First-principles data

Task: estimate the PBEsol result for AuTe2I in Pmma (+2.4% biaxial strain in the (001) plane, other dimensions held) (remark: doubtful).
Answer: average DOS within approximately ±0.2 eV of the Fermi level 0.125 states/eV per atom

Task: estimate the PBE result for the lanthanum lutetium aluminum oxide LaLuAl2O6 in I-42m (biaxially strained by +1.5% in the (001) plane).
Answer: me* 0.79 m_e

Task: estimate the PBEsol result for FePtNi6 intermetallic in Cmcm.
Answer: d_max from Fe to its first coordination shell 2.515 angstrom

Q: What does r2SCAN+D3(BJ) give for the copper sulfide CuS in F-43m?
A: The ρ_calc is 4.699 g/cm3, the mean NN distance is 2.222 angstrom, the length of lattice vector a is 5.132 angstrom and the minimum pair distance r_min around Cu sites is 2.222 angstrom.
In experiments on CuS (covellite, P63/mmc), the density is 4.7 g/cm³ (specific gravity of mineral). In experiments on CuS (zincblende, F-43m), a = 5.387 Å (film, electron diffraction).

Q: What does r2SCAN give for ordered Sn0.125Si0.375Ge0.5 in Cm?
A: The shortest Ge nearest-neighbour distance is 2.407 angstrom and the d_max from Ge to its first coordination shell is 2.596 angstrom.

Task: estimate the PBEsol result for VFe2 intermetallic in P-3m1.
Answer: V/N 11.0 A^3/atom

Q: What does TPSS give for ordered SnS0.5Se0.5 in R-3m ((10-10)-plane biaxial strain: -3%, cell clamped out of plane)?
A: The computed E_gap is 0.00 eV.

Task: estimate the PBEsol result for the ruthenium cobalt silicide RuCo3Si4 in R3 (biaxially strained by +1.5% in the (10-10) plane).
Answer: net spin moment 0.11 μB per atom

Task: estimate the PBE+D3(BJ) result for ordered W0.5Mo0.5S2 in Pm (biaxially strained by +2.25% in the (001) plane).
Answer: V/N 17.9 A^3/atom

Q: What does PET-OMat-S (machine-learned potential) give for Ta2CSi in R-3m?
A: The B0 is 197 GPa.

Q: What does r2SCAN give for LaPd2Sb2 in P4/nmm (-1% biaxial strain in the (100) plane)?
A: The average DOS within approximately ±0.2 eV of the Fermi level is 0.337 states/eV per atom, the strain energy Es is 1.619 meV/atom and the mean in-plane stress (negative in compression) is -1.274 GPa.

Q: What does r2SCAN give for ordered Sc0.8Al0.2N in I4/mmm (remark: without LO-TO splitting)?
A: The highest optical phonon frequency at Γ is 795 cm^-1.

Task: estimate the LDA result for zinc-blende AlP in F-43m.
Answer: harmonic mean of the directional hole effective masses 0.334 m_e

Q: What does HSE06@PBE give for BrF3 in Cmc21 (-0.5% biaxial strain in the (001) plane)?
A: The computed direct band gap is 4.044 eV.

Task: estimate the PET-OMAD-S (machine-learned potential) result for the iron nickel phosphide Fe3NiP4 in Pm (+1.5% strain applied along the [100] axis).
Answer: strain energy Es 2.386 meV/atom and stress along the uniaxial loading direction (positive for tension) 4.486 GPa

Q: What does PBE give for Sn in Pm-3m?
A: The V/N is 29.2 A^3/atom.
When Sn (I41/amd) is measured, the volume is 27.06 Å³/atom (298 K, diffraction).